| crystal | symmetry | experiment | theory | average volume per atom [Å³/atom] |
|---|---|---|---|---|
| In4GaB3Al2Sb10 | C2 | - | GGA-PBEsol | 27.2 |
| SrCa | Pm-3m | - | GGA-PBEsol | 45.4 |
| Mg2SnZn3S3Se3 | P31m | - | PET-OMat-S (machine-learned potential) | 24.8 |
| Au3Cd2 | C2/m | - | GGA-PBEsol | 17.9 |
| MgLuLi2 | Fm-3m | - | GGA-PBE | 21.9 |
| 2H-SiGe | - | - | SevenNet-0 (machine-learned potential) | 22.1 |
| SnZnSSe | P3m1 | - | PET-OMat-S (machine-learned potential) | 29.3 |
| BiSb3SeS2Te3 | Cm | - | MACE-MPA-0+D3(BJ) (machine-learned potential) | 28.4 |
| TiSi2 | Immm | TiSi2 (Fddd): volume 14.14 Å³/atom (diffraction) | GGA-PBE | 14.2 |
| K3MgCd2F9 | P-3m1 | - | r²SCAN | 15.3 |
| omega-phase Ti | - | Ti (P63/mmc): volume 17.66 Å³/atom (diffraction) | SevenNet-l3i5 (machine-learned potential) | 17.0 |
| Na2Se2S | Cmc21 | - | vdW-DF-cx | 23.5 |